Task: estimate the HSE06 hybrid DFT result for Ba2LaNbO6 (space group C2/m) (+1% uniaxial strain along [100]).
Answer: calculated smallest direct gap 4.695 eV, energy relative to the unstrained cell 0.787 meV/atom and uniaxial stress, positive in tension 1.563 GPa

Q: What does HSE06 hybrid DFT give for alpha-SnSe (space group Pnma) (-0.8% uniaxial deformation along [100])?
A: The calculated band gap is 1.05 eV.
In the lab, unstrained SnSe (orthorhombic (GeS-type, Pnma)) shows a band gap of 0.89 eV (single crystal, 300 K, optical absorption).